Calculated properties

Calculations on cubic ZrO2 (Fm-3m) with DFT-PBE yield a volume of 11 A^3/atom. In the lab, it shows a volume of 11.34 Å³/atom (diffraction).
Calculations on Au2CuInSn4 (Pmn21) (at 0.5 GPa) with DFT-PBEsol yield a volume of 23 A^3/atom.
With SevenNet-0 (machine-learned potential), we obtain for SnSiO4 (I-4m2) a volume of 12 A^3/atom.
With DFT-PBE, we obtain for hcp tantalum a volume of 19 A^3/atom. As measured, Ta (P-421m) has a volume of 18.41 Å³/atom (diffraction).
With MACE-MPA-0 (machine-learned potential), we obtain for Pt2LuSi2 (I4/mmm) a volume of 17 A^3/atom. Experiment gives it a volume of 16.67 Å³/atom (diffraction).
With MACE-MPA-0 (machine-learned potential), we obtain for ZrSnS2 (R-3m) (at 1 GPa) a volume of 22 A^3/atom.
With DFT-PBEsol, we obtain for Zr3HfC3N (R3m) (+2.4% biaxial strain in the (0001) plane) a volume of 13 A^3/atom.
With DFT-PBE, we obtain for WNbO5 (I4mm) (at 6 GPa) a volume of 18 A^3/atom.
Calculations on vacancy-ordered double perovskite potassium hexachlorotitanate (+1.6% uniaxial strain along [110]) with DFT-PBEsol yield a volume of 26 A^3/atom. Experiment gives unstrained K2TiCl6 (Fm-3m) a volume of 26.08 Å³/atom (diffraction).
With PET-OMat-S (machine-learned potential), we obtain for NiSc6Te2 (P-62m) a volume of 22 A^3/atom.
With r2SCAN+rVV10, we obtain for CuPt-type GaInAs2 a volume of 25 A^3/atom.
Calculations on 24R-SiC (R3m) (+1.5% biaxial strain in the (0001) plane) with MACE-MPA-0 (machine-learned potential) yield a volume of 11 A^3/atom. In the lab, unstrained SiC (24-layer polytype, R3m) shows a volume of 10.37 Å³/atom (diffraction).
Calculations on GaAgK2F6 (Fm-3m) with PET-OMat-S+D3(BJ) (machine-learned potential) yield a volume of 16 A^3/atom.
Calculations on W3Ti3C5 (Cm) (+0.8% biaxial strain in the (001) plane) with PET-OMat-S (machine-learned potential) yield a volume of 11 A^3/atom.
With DFT-PBEsol, we obtain for Pt3Ag (Cmmm) a volume of 15 A^3/atom. Measurements on Pt3Ag (Pm-3m) find a volume of 14.83 Å³/atom (diffraction).
With rigid-ion Morse (force field), we obtain for Zr2SrBaO6 (Pmm2) (-1.2% uniaxial strain along [001]) a volume of 14 A^3/atom.
With DFT (r2SCAN), we obtain for Nb2SrBa3O9 (P6_3/mmc) a volume of 17 A^3/atom. In experiments on Nb2SrBa3O9 (P63/mmc), the volume is 16.33 Å³/atom (diffraction).
With DFT-PBEsol, we obtain for Nb5Ta2C7 (C2/m) (C2/m order with 33% unlike pairs) a volume of 11 A^3/atom.
With r2SCAN+D4, we obtain for P2O3 (Fd-3m) a volume of 17 A^3/atom. Experimentally, P2O3 (P21/m) has a volume of 16.60 Å³/atom (diffraction).
Calculations on Al2TeS (Fmmm) with SevenNet-0 (machine-learned potential) (remark: doubtful: it relaxed to a cell whose proportions differ from the given one's by over 8%) yield a volume of 25 A^3/atom.
With DFT-PBEsol, we obtain for Pd2GeIn (C222) a volume of 17 A^3/atom.
With PET-OMAD-S (machine-learned potential), we obtain for GaInTe2 (R-3m) a volume of 27 A^3/atom.
With DFT-PBE, we obtain for simple cubic tin a volume of 30 A^3/atom. As measured, Sn (I41/amd) has a volume of 27.06 Å³/atom (298 K, diffraction).
With PBE+D3(BJ), we obtain for NbWMoS6 (Cm) (+1% biaxial strain in the (100) plane) a volume of 18 A^3/atom.